With GGA-PBEsol, we obtain for Ca₂BaSb₂ (P3̄m1) a V/N of 38 Å³/atom.

Calculations on Cu₂Te (copper(I) telluride) (Cmcm) with GGA-PBE yield a V/N of 21 Å³/atom.

With PET-OMat-S (machine-learned potential), we obtain for Pd₃Co₃Fe₂ (P4̄m2) a V/N of 13 Å³/atom.

With LDA+U, we obtain for HgZnTe₂ (R3m) a V/N of 30 Å³/atom.

With r²SCAN, we obtain for LaIrSi3 (I4mm) a V/N of 18 Å³/atom. Measurements on it find a volume of 17.99 Å³/atom (diffraction).

Calculations on VTaO4 (P-4m2) with GGA-PBE yield a V/N of 10 Å³/atom.

With DFT-LDA, we obtain for Ga3AlN4 (P-43m) (+3% biaxial strain in the (110) plane) a V/N of 11 Å³/atom.

With GGA-PBEsol, we obtain for Cu₂TiZr (Cm) (+0.5% strain applied along the [001] axis) a V/N of 15 Å³/atom.

With GGA-PBEsol, we obtain for Sr2NCl (R-3m) (-4.5% biaxial strain in the (0001) plane) a V/N of 21 Å³/atom. Experimentally, unstrained Sr2NCl (R-3m) has a volume of 22.81 Å³/atom (diffraction).

With r2SCAN+D3(BJ)-ATM, we obtain for SnHf₃Se₈ (P3̄m1) a V/N of 26 Å³/atom.

Calculations on chalcopyrite CuInSe2 (I-42d) with GGA-PBE yield a V/N of 25 Å³/atom. As measured, it has a volume of 24.30 Å³/atom (293 K, diffraction).

Calculations on SnSSe (P3m1) (under biaxial strain of +1.2% in the (0001) plane) with CHGNet 0.3.0+D3(BJ) (machine-learned potential) yield a V/N of 24 Å³/atom.